First-principles data

[DFT (r2SCAN)] NpN2 in No. 225: V/N = 11.9 Å³ per atom; vs experimental value: volume = 12.57 Å³/atom (298 K, diffraction)